We ran r2SCAN+U on Cu$_2$Pd$_3$O$_5$ (P4$_2$/m, No. 84) and found that its magnetic moment is 0.00 μB/atom.

We ran r2SCAN on ZrSn$_3$O$_8$ (Pmn2$_1$, No. 31) and found that its magnetic moment is 0.00 μB/atom.

We ran r2SCAN on L10 FeNi and found that its magnetic moment is 1.77 μB/atom. When FeNi (alloy, Fm-3m) is measured, the saturation moment per atom is 1.64 μB (magnetic induction).

When WSiP3 (R3m) is calculated with rev-vdW-DF2, the magnetic moment is 0.00 μB/atom.

When MgSi2P2Cl2 (R3m) is calculated with r2SCAN+rVV10, the magnetic moment is 0.00 μB/atom.

We ran r2SCAN on Au$_4$Be$_3$ (I4/mmm, No. 139) and found that its magnetic moment is 0.00 μB/atom.

When V$_2$ReMn (P4/mmm, No. 123) is calculated with r2SCAN, the magnetic moment is 0.12 μB/atom.

We ran PBE0 on Sr$_2$MgTeO$_6$ (I4/m, No. 87) and found that its magnetic moment is 0.00 μB/atom.

We ran r2SCAN+rVV10 on YAg3Se3 (P1) and found that its magnetic moment is 0.00 μB/atom.

When Zn$_3$In$_3$Sn$_2$P$_6$ (I-43m, No. 217) is calculated with r2SCAN, the magnetic moment is 0.00 μB/atom.

When YInTe3 (Fddd) is calculated with r2SCAN, the magnetic moment is 0.00 μB/atom.

When magnesium orthotellurate (Ia-3, No. 206) is calculated with r2SCAN, the magnetic moment is 0.00 μB/atom.